DFT results

| compound | space group | case | method | result | lab value |
|---|---|---|---|---|---|
| MgBeZnSe3 | P3m1 | - | DFT (PBEsol) | lowest zone-center optical phonon frequency (negative if imaginary) 44.34 cm^-1; average high-frequency dielectric constant 6.035; isotropically averaged refractive index n(λ → ∞) 2.457; linear birefringence (e-ray index minus o-ray index) -0.017 | - |
| LiAu2Sn | Fm-3m | - | HISS+SOC | electronic density of states near the Fermi level (within about 0.2 eV) 0.202 states/eV per atom | - |
| CdAlNO | Pmc21 | - | DFT (PBEsol) | transverse elastic wave velocity in the polycrystal 3.066 km s⁻¹; Debye temperature from elastic wave velocities 439.4 K | - |
| ZrTi2Ni3Si3 | P3m1 | +3% biaxial strain in the (0001) plane | DFT-LDA | average volume per atom 14.9 Å³ per atom | - |
| ottemannite (Sn2S3) | Pnma | +1% uniaxial strain along [010] | PBEsol0 | lowest zone-center optical phonon frequency (negative if imaginary) 31.25 cm^-1 | - |
| Sr3Ca3Co2CuAl3 | Cm | - | HSE12 | computed band gap 0.00 eV | - |
| 1T-palladium diselenide | P-3m1 | under an applied pressure of 1 GPa | r²SCAN+rVV10 | average volume per atom 19.5 Å³ per atom | PdSe2 (Pbca) at ambient pressure: volume 21.20 Å³/atom (diffraction) |
| Sr2BiSbO6 | R-3 | - | HSE06+BSE | refractive index n at 589 nm with electron-hole interaction 2.334 | - |
| CsNa2BiBr6 | R3 | - | DFT (PBEsol) | Debye temperature from elastic wave velocities 108.4 K | - |
| Hf4ZnN2S | P-6m2 | - | DFT (r2SCAN) | heat of formation -1.36 eV per atom | - |
| SrPbSO6 | P312 | - | PET-MAD-S 1.6 (machine-learned potential) | single-crystal elastic constant C44 44.75 GPa; Hill-averaged Poisson ratio 0.300; polycrystalline longitudinal elastic wave velocity vl 5.386 km s⁻¹; transverse elastic wave velocity in the polycrystal 2.878 km s⁻¹; Debye temperature from elastic wave velocities 402.8 K | - |
| LaYV2O8 | I-4m2 | - | TM | CBM effective mass 1.19 m_e | - |
| V4NiPd | Cmmm | +3% biaxial strain in the (001) plane, other dimensions held | DFT (r2SCAN) | computed band gap 0.00 eV | - |
| Li2Ga2SeTe3 | C2 | - | hybrid DFT (HSE06) | heat of formation -0.82 eV per atom | - |
| ZrNb5N6 | R32 | - | DFT (r2SCAN) | electrical resistivity at 300 K 29.2 μΩ-cm | - |
| TiIn6 | Fm-3m | - | WC | electronic density of states near the Fermi level (within about 0.2 eV) 0.624 states/eV per atom | - |